1. antifluorite magnesium plumbide: r²SCAN volume 26.5 Å³ per atom [expt.: volume = 26.38 Å³/atom (293 K, diffraction)]
2. Sn3SiS4Se4 in P-3m1, trigonal: vdW-DF volume 26.4 Å³ per atom
3. MgCo2SnO6 in Amm2, orthorhombic: PBE+U volume 11.6 Å³ per atom
4. ZnHgSeTe in Pmm2, orthorhombic, +3% biaxial strain in the (001) plane: r²SCAN volume 29.3 Å³ per atom
5. B4NPAs2 in P-42m, tetragonal: PET-OMat-S (machine-learned potential) volume 11.2 Å³ per atom
6. LaIn2N3 in P-3m1, P-3m1 order with 33% unlike pairs: GGA-PBEsol volume 14.2 Å³ per atom
7. high-temperature clinoenstatite (magnesium metasilicate) in C2/c, monoclinic, -1.5% biaxial strain in the (001) plane: rigid-ion Morse (force field) volume 10.8 Å³ per atom [expt.: unstrained MgSiO3 (Pbca): volume = 10.42 Å³/atom (diffraction)]
8. PtCoIr2O6 in P2/m: PBE+U volume 11.5 Å³ per atom
9. PbZnSe2 in R-3m, rhombohedral: MACE-MPA-0 (machine-learned potential) volume 24.1 Å³ per atom
10. zinc-blende gallium(III) arsenide in F-43m, cubic: r²SCAN volume 22.9 Å³ per atom [expt.: volume = 22.59 Å³/atom (diffraction)]
11. lutetium scandate (LuScO3) in P3m1, trigonal: SevenNet-0 (machine-learned potential) volume 12.0 Å³ per atom
12. brucite (MgH2O2): rev-vdW-DF2 volume 8.2 Å³ per atom [expt.: volume = 8.15 Å³/atom (diffraction)]
13. Ir3Al4 in C2/m, monoclinic: GGA-PBEsol volume 16.8 Å³ per atom
14. 3R-molybdenum(IV) sulfide in R3m, rhombohedral, +3.6% uniaxial strain along [11-20]: LDA volume 17.1 Å³ per atom [expt.: unstrained MoS2 (R3m): volume = 17.61 Å³/atom (diffraction)]
15. CdHgBr4 in P-4m2, +1.5% biaxial strain in the (001) plane: PET-MAD-S 1.6+D3(BJ) (machine-learned potential) volume 33.0 Å³ per atom
16. AgInSn in P3m1, trigonal: GGA-PBE volume 24.0 Å³ per atom